Formula & Symmetry & Case & Functional & Remark & Result & expt. \\
\hline
NaCl-type ScAs & - & - & LDA & - & Voigt-Reuss-Hill Poisson ratio ν_VRH 0.246; longitudinal wave velocity of the polycrystalline aggregate 5.902 km s⁻¹; transverse sound velocity vt of the polycrystalline aggregate 3.424 km s⁻¹; Debye temperature from elastic constants 422.4 K & - \\
Ho2Co5B4 & C2/m & - & PBE & - & ΔEf -0.43 eV atom⁻¹ & - \\
Sr2SnTiO6 & P4/mmm & - & PBEsol & - & computed Eg^dir 2.349 eV & - \\
Pb3ZrTi2O9 & Pm & +2.25% biaxial strain in the (001) plane & PBEsol & doubtful & first-shell Pb bond distance (max.) 2.910 angstrom & - \\
KTlTeCl6 & P4/nmm & - & LDA & doubtful & direction-averaged hole mass mh (harmonic mean) 1.681 mₑ & - \\
ScYAl2O6 & P-3m1 & - & HSEsol & - & computed band gap 5.56 eV & - \\
Rh2O3(II)-type In2O3 & - & +1% biaxial strain in the (001) plane & PBE & - & mean atomic volume 13.0 Å3/atom & unstrained In2O3 (R-3c): volume 12.61 Å³/atom (diffraction) \\
ordered Ga0.5Al0.5Sb & P3m1 & -1% biaxial strain in the (11-20) plane & MACE-MPA-0 (machine-learned potential) & - & mean atomic volume 29.5 Å3/atom & - \\
GeSc2Se2Te2 & I-4m2 & at 1 GPa & PBEsol & - & mean atomic volume 25.0 Å3/atom & - \\
Ti8Si5Ge3 & C2/m & -2% biaxial strain in the (100) plane & MACE-MPA-0 (machine-learned potential) & - & mean atomic volume 15.1 Å3/atom & - \\
Mg4SnSiO8 & F-43m & +1.5% biaxial strain in the (001) plane & r2SCAN & doubtful & direction-averaged hole mass mh (harmonic mean) 3.320 mₑ & - \\
LiAgAu2Cl8 & P-1 & - & PBE+D3(BJ) & - & direction-averaged hole mass mh (harmonic mean) 2.593 mₑ & - \\